DFT results

## Zr3C2 in R3m
PET-OMAD-S (machine-learned potential) results
softest optical mode frequency at q = 0 (negative if unstable): 107.4 cm^-1

## NbTaRu4 in Amm2
SevenNet-l3i5 (machine-learned potential) results
mean atomic volume: 15.3 Å³/atom

## Na3Sc2AlSb3H3 in R3
HISS+SOC results
mean atomic volume: 22.4 Å³/atom

## Ca2NiPdIn4 in Amm2
r²SCAN results
formation energy from the elements: -0.58 eV/atom

## Cs2CaI4 in I4/mmm, +1.6% (001) biaxial strain
r²SCAN results
remark: without LO-TO splitting
highest phonon wavenumber at q = 0 (without LO–TO splitting): 171 cm^-1

## Ta3Rh in Fm-3m
HSE06 results
D(E) averaged from about 0.2 eV below to about 0.2 eV above E_F: 0.318 states/eV per atom
mean carrier speed at the Fermi energy: 4.231 10⁵ m/s

## Zn3Ru in P6_3/mmc
SOGGA results
mean atomic volume: 13.1 Å³/atom
lab value: Zn3Ru (I4/mmm): volume = 13.80 Å³/atom (293 K, diffraction)

## NaGaGeO4 in I-4
HSE06 results
mean atomic volume: 14.5 Å³/atom

## LiNb3O8 in Cm, P = 4 GPa
r²SCAN results
distance from Li to its farthest first-shell neighbor: 2.110 Å
ΔV/V_0: -3.072 %

## SiCO2Cl in C2/m
PBEsol results
remark: doubtful
electron band mass: 7.31 mₑ

## ordered Sn0.9Si0.1 in R3m, +3% (0001) biaxial strain
MGGAC results
D(E) averaged from about 0.2 eV below to about 0.2 eV above E_F: 0.051 states/eV per atom

## BAlIn2N3P in Amm2
AM05 results
ΔH_mix relative to BAl3N3P (Amm2) and BIn3N3P (Amm2): 49.96 meV atom⁻¹

## ordered CdSiP0.5Sb0.5As in C2
PET-MAD-S 1.6 (machine-learned potential) results
remark: without LO-TO splitting
highest phonon wavenumber at q = 0 (without LO–TO splitting): 440 cm^-1

## SbS2 in C2/m, -0.5% (001) biaxial strain
HSE06+D3(BJ) results
softest optical mode frequency at q = 0 (negative if unstable): 48.02 cm^-1

## CdScSbTe in R3m
PBEsol results
remark: doubtful
directionally averaged hole effective mass (harmonic mean): 1.393 mₑ

## Y2PtAg in P4/mmm
PET-OMat-S (machine-learned potential) results
mean atomic volume: 22.8 Å³/atom

## ordered PbS0.8Te0.2 in R-3m
LDA results
formation energy from the elements: -0.57 eV/atom

## In2AsBi in I-42d
PET-MAD-S 1.6 (machine-learned potential) results
incompressibility: 44 GPa

## ordered Ta0.25Nb0.75Pd in I4/mmm
r²SCAN results
D(E) averaged from about 0.4 eV below to about 0.4 eV above E_F: 0.719 states/eV per atom
maximum phonon frequency at Γ (simulation cell): 237.8 cm^-1
ΔH_mix relative to NbPd (P4/mmm) and TaPd (P4/mmm): -1.740 meV atom⁻¹

## SrPAs in Cmcm
MS-B86bl results
remark: doubtful
D(E) averaged from about 0.2 eV below to about 0.2 eV above E_F: 0.266 states/eV per atom

## CaZnHg4Se4Te2 in Cm, P = 4 GPa
r²SCAN results
mean atomic volume: 28.9 Å³/atom

## MgRh3B in P6_3/mmc
HSE06 results
remark: doubtful: it includes the strain energy of another functional's geometry
formation energy from the elements: -0.52 eV/atom

## Li3P in Pm-3n
HSE06 results
calculated direct gap E_g,dir: 1.755 eV

## AuAg2Sn in P4/mmm
PBEsol results
remark: without LO-TO splitting
highest phonon wavenumber at q = 0 (without LO–TO splitting): 149 cm^-1